DFT results

chalcopyrite InAgSe₂ by optB88-vdW -> formation energy -0.38 eV atom⁻¹; vs lab value: formation enthalpy = -241.8 kJ/mol
Ga₂BaGe₂O₈ (space group P2₁/c, monoclinic) by r2SCAN+rVV10 -> formation energy -2.25 eV atom⁻¹
cubic Laves phase Al₂Y by rVV10 -> formation energy -0.53 eV atom⁻¹; vs lab value: formation enthalpy = -160 kJ/mol (give or take 0.026, at 298 K, by high-temperature Calvet calorimetry)
pyrite-type OsS2 (space group Pa-3) by SCAN -> formation energy -0.43 eV atom⁻¹; vs lab value: formation enthalpy = -35 kcal/mol (298 K)
chalcopyrite InCuTe₂ by r2SCANh -> formation energy -0.43 eV atom⁻¹; vs lab value: formation enthalpy = -107.1 kJ/mol
ThSi2-type USi₂ by PET-OMATPES (a learned potential that was trained on r2SCAN), at its own relaxed structure and not DFT's -> formation energy -0.38 eV atom⁻¹; vs lab value: formation enthalpy = -131 kJ/mol, or -0.451 eV/atom (direct-reaction calorimetry)
Tl₂TeI₆ (space group P2₁/c, monoclinic) by PBE+D3 -> formation energy -0.38 eV atom⁻¹
α-ZrSi (space group Pnma) by DFT (PBE) -> formation energy -0.95 eV atom⁻¹; vs lab value: formation enthalpy = -37 kcal/mol, or -0.802 eV/atom (FeB type, 298 K)
VNa₃B₆O₁₃ (space group P2₁2₁2₁, orthorhombic) by BLYP (remark: it relaxed far from the starting structure) -> formation energy -2.50 eV atom⁻¹
AuSe (space group C2/m, monoclinic) by MS2 -> formation energy 0.00 eV atom⁻¹; vs lab value: formation enthalpy = -0.02 eV/atom (β, 298 K)
beta-AuTi₃ by BEEF-vdW -> formation energy -0.30 eV atom⁻¹
AuHf (space group P4/nmm, tetragonal) by revPBE -> formation energy -0.53 eV atom⁻¹
cristobalite-type BPO4 (space group I-4) by r2SCAN meta-GGA -> formation energy -2.45 eV atom⁻¹
CdBi₂S₄ (space group C2/m, monoclinic) by DFT (PBE) -> formation energy -0.43 eV atom⁻¹
cubic Ag₃PO₄ by DFT (PBE) -> formation energy -1.04 eV atom⁻¹; vs lab value: formation enthalpy = -1005 kJ/mol (298 K)
half-Heusler NiDySb by AM05 -> formation energy -0.94 eV atom⁻¹
CsTa₃O₁₂Se₂ (space group P3̄m1, trigonal) by RPBE -> formation energy -2.01 eV atom⁻¹
NaCl-type YS by HSE06 hybrid DFT -> formation energy -2.18 eV atom⁻¹
spinel Fe₂MnO₄ (space group Fd3̄m, cubic) by optB88-vdW -> formation energy -1.57 eV atom⁻¹; vs lab value: formation enthalpy = -1226.3 kJ/mol, or -1.8157 eV/atom (298 K)
CeSi (space group Pnma, orthorhombic) by r2SCAN0 -> formation energy -0.95 eV atom⁻¹
high-temperature Ru₂Ge₃ by vdW-DF-cx -> formation energy -0.36 eV atom⁻¹
lacunar spinel V₄GaSe₈ (space group F4̄3m, cubic) by HSE06 hybrid DFT -> formation energy -1.04 eV atom⁻¹
B2 YIr (space group Pm-3m) by LAK -> formation energy -0.92 eV atom⁻¹; vs lab value: formation enthalpy = -132 kJ/mol (powder, direct synthesis calorimetry at 1473 K)
tetragonal BiOI (space group P4/nmm) by BLYP (remark: it relaxed far from the starting structure) -> formation energy -0.91 eV atom⁻¹